Calculated properties

When the (100) surface of CdAl4O7 [C2/c] is calculated with r2SCAN, the ionization potential is 6.64 eV.

We ran r2SCAN on a (301)-oriented Pd8Si surface [I4/mmm] and found that its work function is 5.05 eV.

When a (210)-oriented NbVP surface [Pnma] is calculated with r2SCAN (remark: on (210), O next to Nb, H to Nb and V), the energy of H2O's fragments side by side in r2SCAN is -2.01 eV.

When Ni16AlSn15O48 [R3] is calculated with r²SCAN+U, the formation energy is -1.64 eV per atom.

We ran r²SCAN+rVV10 on ZnZr6N4 [Cmcm] and found that its elongation of the equilibrium shape is 1.08, its flatness of the equilibrium shape is 1.044, its share of the equilibrium shape on its main form of face is 39 %, its mean surface energy of the equilibrium shape is 2.13 J/m², its formation energy of a 5 nm particle is -1.319 eV per atom and its sphericity of the equilibrium shape is 0.91.

We ran r²SCAN+rVV10 on TiNiSi-type LaPtSn [Pnma] and found that its computed band gap is 0.00 eV.

When spinel cadmium aluminum sulfide is calculated with r²SCAN+rVV10, the net magnetic moment is 0.00 μB per atom.

We ran r²SCAN+U on yttrium iron garnet (Y3Fe5O12) and found that its net magnetic moment is 0.25 μB per atom. Measurements on it find a saturation moment per atom of 0.25 μB (garnet).

We ran r2SCAN on ScPtSi2 [Pnma] (no spin) and found that its formation energy is -0.90 eV per atom.

We ran r2SCAN on Sc3Zn3N [Fd-3m] and found that its bulk modulus is 112 GPa.

When cassiterite (tin(IV) oxide) is calculated with r²SCANh, the computed least direct gap is 2.79 eV, the density is 6.98 g/cm³ and the energy above competing phases is -522 meV/atom. Experimentally, it has a band gap of 3.8 eV (rutile, powder, UV-vis-NIR diffuse reflectance) and a density of 6.95 g/cm³ (298 K).

When LuAlO3 (lutetium orthoaluminate) [P63cm] is calculated with r2SCAN, the shear modulus is 102 GPa and the Young's modulus is 261 GPa.

We ran r2SCAN on a (110)-oriented Zn16Si7CO40 surface [Cm] and found that its surface energy is 0.80 J/m².

We ran r2SCAN on a (0001)-oriented Gd2CF2 surface [P-3m1] and found that its ionization potential is 4.11 eV.

We ran r2SCAN on a (011)-oriented Hf7SiO16 surface [P1] and found that its surface energy is 1.29 J/m².

When the (110) surface of CuPd5Se8 [F-43m] is calculated with r2SCAN, the surface energy is 0.57 J/m².